{"compound": "BaSrTi2O6 (barium strontium titanium oxide)", "space_group": "P4/mmm, tetragonal", "method": "PBE0", "calculated direct band gap [eV]": 4.165, "experiment": "BaSrTi2O6 (alloy, Pm-3m): smallest direct gap 3.96 eV (film, optical transmittance)"}